Simulation summary

Calculations on Li2NbOsS6 (R-3) with MACE-MPA-0 (machine-learned potential) yield a G_Hill of 25.25 GPa, a Hill Young's modulus EH of 66.38 GPa, a C11 of 89.20 GPa, a C12 of 33.04 GPa, a C13 of 49.59 GPa and a C33 of 100.9 GPa.

With MACE-MPA-0 (machine-learned potential), we obtain for PdAgSn8 (C222) a G_Hill of 7.05 GPa and a Hill Young's modulus EH of 20.18 GPa.

Calculations on Sc4N3F3 (C2) with PET-MAD-S 1.6 (machine-learned potential) yield a G_Hill of 53.25 GPa and a Hill Young's modulus EH of 140.7 GPa.

With GFN1-xTB (tight binding), we obtain for ordered Ga0.5Al0.5P (P-4m2) a G_Hill of 37.38 GPa, a Hill Young's modulus EH of 95.14 GPa, a C11 of 126.2 GPa, a C12 of 31.21 GPa, a C13 of 52.17 GPa and a C33 of 104.2 GPa.

Calculations on RbH (Fm-3m) (lattice parameters set to KH values) with DFT (PBEsol) yield a G_Hill of 11.24 GPa, a Hill Young's modulus EH of 28.93 GPa, a C11 of 53.87 GPa, a C12 of 7.10 GPa and a C44 of 6.55 GPa.

With PET-OMat-S (machine-learned potential), we obtain for Mn6InSn (P-6m2) (remark: not the ground state) a G_Hill of 54.26 GPa, a Hill Young's modulus EH of 139.3 GPa, a C11 of 163.5 GPa, a C12 of 72.54 GPa, a C13 of 63.09 GPa and a C33 of 258.7 GPa.

With SevenNet-0 (machine-learned potential), we obtain for chalcopyrite MgSiAs2 (I-42d) a G_Hill of 19.71 GPa, a Hill Young's modulus EH of 53.15 GPa, a C11 of 80.81 GPa, a C12 of 51.94 GPa, a C13 of 47.24 GPa and a C33 of 73.71 GPa.

With MACE-MPA-0 (machine-learned potential), we obtain for spinel MgRh2O4 a G_Hill of 35.34 GPa, a Hill Young's modulus EH of 98.52 GPa, a C11 of 185.0 GPa, a C12 of 139.9 GPa and a C44 of 47.77 GPa.

With MACE-MPA-0 (machine-learned potential), we obtain for Sc2ZnSiO6 (P-6m2) a G_Hill of 33.32 GPa, a Hill Young's modulus EH of 90.75 GPa, a C11 of 204.7 GPa, a C12 of 151.8 GPa, a C13 of 93.88 GPa and a C33 of 88.24 GPa.

With PET-OMat-S (machine-learned potential), we obtain for In2AlP2Sb (Imm2) a G_Hill of 28.27 GPa, a Hill Young's modulus EH of 72.27 GPa, an isotropic Poisson ratio (VRH) of 0.278, a calculated Vickers hardness (empirical relation) of 4.268 GPa, a longitudinal acoustic velocity (polycrystalline average) of 4.555 km/s and a shear sound speed (polycrystalline) of 2.525 km/s.

Calculations on CaZnO2 (P3m1) with rigid-ion Morse (force field) yield a G_Hill of 8.96 GPa, a Hill Young's modulus EH of 26.03 GPa, a C11 of 106.7 GPa, a C12 of 71.58 GPa, a C13 of 82.90 GPa and a C33 of 169.2 GPa.

Calculations on ordered Sn0.25Ge0.25Si0.5O2 (C2) with rigid-ion Morse (force field) yield a G_Hill of 22.31 GPa and a Hill Young's modulus EH of 27.12 GPa.

Calculations on HfSnSi2O8 (Immm) with SevenNet-0 (machine-learned potential) yield a G_Hill of 124.6 GPa and a Hill Young's modulus EH of 319.6 GPa.

With DFT (PBE), we obtain for ordered GaAs0.25P0.25Sb0.5 (Pm) (remark: doubtful) a G_Hill of 35.23 GPa, a Hill Young's modulus EH of 86.87 GPa, an isotropic Poisson ratio (VRH) of 0.233, a calculated Vickers hardness (empirical relation) of 5.319 GPa, a longitudinal acoustic velocity (polycrystalline average) of 4.484 km/s and a shear sound speed (polycrystalline) of 2.646 km/s.

Calculations on cubic LaAlO3 with DFT-LDA yield a G_Hill of 152.1 GPa, a Hill Young's modulus EH of 370.2 GPa, a C11 of 379.4 GPa, a C12 of 137.7 GPa and a C44 of 177.3 GPa.

With PET-OMat-S (machine-learned potential), we obtain for Ag3Zn3Sn2 (Pmm2) a G_Hill of 9.77 GPa, a Hill Young's modulus EH of 27.77 GPa, an isotropic Poisson ratio (VRH) of 0.422, a longitudinal acoustic velocity (polycrystalline average) of 3.000 km/s, a shear sound speed (polycrystalline) of 1.102 km/s and a Debye characteristic temperature from elastic data of 138.3 K.

With PET-OMat-S (machine-learned potential), we obtain for zinc blende AlN a G_Hill of 125.3 GPa, a Hill Young's modulus EH of 308.1 GPa, an energy relative to wurtzite of 21.63 meV per atom, an isotropic Poisson ratio (VRH) of 0.230, a calculated Vickers hardness (empirical relation) of 18.92 GPa and a longitudinal acoustic velocity (polycrystalline average) of 10.57 km/s. In the lab, AlN (P63mc) shows a shear modulus of 131 GPa, a Young's modulus of 310 GPa (ceramic, 99.8% purity), a Poisson's ratio of 0.25 (ceramic, hot-pressed), a Knoop hardness of 12 GPa (295 K) and a longitudinal speed of sound of 10.72 km/s (ceramic, hot pressed, 1% porosity).

Calculations on Pr2TiCoO6 (Fm-3m) with SevenNet-l3i5 (machine-learned potential) yield a G_Hill of 38.46 GPa, a Hill Young's modulus EH of 105.5 GPa, a C11 of 178.7 GPa, a C12 of 116.9 GPa, a C44 of 44.55 GPa and an isotropic Poisson ratio (VRH) of 0.372.

Calculations on MgCu2S2Se (P3m1) with SevenNet-0 (machine-learned potential) yield a G_Hill of 12.50 GPa, a Hill Young's modulus EH of 35.15 GPa, a C11 of 86.11 GPa, a C12 of 53.24 GPa, a C13 of 48.97 GPa and a C33 of 88.73 GPa.

With DFT (PBE), we obtain for zinc-blende InSb (F-43m) a G_Hill of 19.00 GPa, a Hill Young's modulus EH of 48.61 GPa, a C11 of 53.89 GPa, a C12 of 28.12 GPa, a C44 of 24.65 GPa and an isotropic Poisson ratio (VRH) of 0.279. Experiment gives it a shear modulus of 24.2 GPa (zincblende, isotropic polycrystal average), a Young's modulus of 61.9 GPa (zincblende, isotropic polycrystal average), a C11 of 67.2 GPa (zincblende, 298 K), a C12 of 36.45 GPa (single crystal, 300 K), a C44 of 30.2 GPa (ZnS type, single crystal, adiabatic) and a Poisson's ratio of 0.298 (isotropic average of measured elastic constants).

Calculations on Pt3IrSi4 (Pm) with PET-OMat-S (machine-learned potential) yield a G_Hill of 78.24 GPa and a Hill Young's modulus EH of 206.0 GPa.

With MACE-MPA-0 (machine-learned potential), we obtain for AlBN2 (P3m1) a G_Hill of 127.1 GPa, a Hill Young's modulus EH of 321.1 GPa, a C11 of 402.2 GPa, a C12 of 152.9 GPa, a C13 of 85.86 GPa and a C33 of 589.3 GPa.

With DFT (PBE), we obtain for alpha-HScO2 (Pnma) a G_Hill of 57.60 GPa, a Hill Young's modulus EH of 144.6 GPa, an isotropic Poisson ratio (VRH) of 0.255, a longitudinal acoustic velocity (polycrystalline average) of 7.393 km/s and a shear sound speed (polycrystalline) of 4.239 km/s.

Calculations on PtCo3Si4 (R3) with MACE-MPA-0 (machine-learned potential) yield a G_Hill of 78.92 GPa, a Hill Young's modulus EH of 212.3 GPa, a C11 of 337.9 GPa, a C12 of 174.8 GPa, a C13 of 166.8 GPa and a C33 of 368.5 GPa.

With DFT (PBEsol), we obtain for ordered Zn0.25Cd0.75Se (P-43m) a G_Hill of 18.07 GPa, a Hill Young's modulus EH of 48.89 GPa, a C11 of 69.81 GPa, a C12 of 48.28 GPa and a C44 of 25.56 GPa.

Calculations on rock salt TaC with CHGNet 0.3.0 (machine-learned potential) yield a G_Hill of 55.42 GPa, a Hill Young's modulus EH of 155.6 GPa, a C11 of 356.3 GPa, a C12 of 224.6 GPa, a C44 of 49.39 GPa and an isotropic Poisson ratio (VRH) of 0.404. Experiment gives TaC (Fm-3m) a shear modulus of 221 GPa, a Young's modulus of 560 GPa, a C11 of 550 GPa (B1, single crystal, neutron data), a C12 of 150 GPa (B1, single crystal, neutron data), a C44 of 190 GPa (B1, single crystal, neutron data) and a Poisson's ratio of 0.24 (face centered cubic).

Calculations on SrCaPCl (P4/mmm) with PET-MAD-S 1.6 (machine-learned potential) yield a G_Hill of 32.87 GPa and a Hill Young's modulus EH of 78.83 GPa.

With DFT-LDA, we obtain for ordered Sc0.5Ga0.5N (P4/mmm) a G_Hill of 150.8 GPa, a Hill Young's modulus EH of 369.3 GPa, a C11 of 457.4 GPa, a C12 of 82.15 GPa, a C13 of 140.8 GPa and a C33 of 371.5 GPa.

Calculations on CdHgSTe (P3m1) with PW91 (remark: doubtful) yield a G_Hill of 11.39 GPa, a Hill Young's modulus EH of 31.54 GPa, a C11 of 61.83 GPa, a C12 of 40.94 GPa, a C13 of 32.23 GPa and a C33 of 73.90 GPa.

Calculations on ScRe2SiC (Cmcm) with PET-OMat-S (machine-learned potential) yield a G_Hill of 58.30 GPa, a Hill Young's modulus EH of 160.0 GPa, an isotropic Poisson ratio (VRH) of 0.372, a longitudinal acoustic velocity (polycrystalline average) of 5.326 km/s, a shear sound speed (polycrystalline) of 2.406 km/s and a Debye characteristic temperature from elastic data of 326.9 K.

Calculations on Ba2GaSbO6 (P4/mmm) with r2SCAN meta-GGA yield a G_Hill of 99.48 GPa, a Hill Young's modulus EH of 243.5 GPa, a C11 of 290.9 GPa, a C12 of 100.0 GPa and a C13 of 92.71 GPa.

Calculations on Sn7Si5 (C2) with DFT (PBEsol) yield a G_Hill of 34.33 GPa, a Hill Young's modulus EH of 85.74 GPa, an isotropic Poisson ratio (VRH) of 0.249, a calculated Vickers hardness (empirical relation) of 5.183 GPa and a longitudinal acoustic velocity (polycrystalline average) of 4.625 km/s.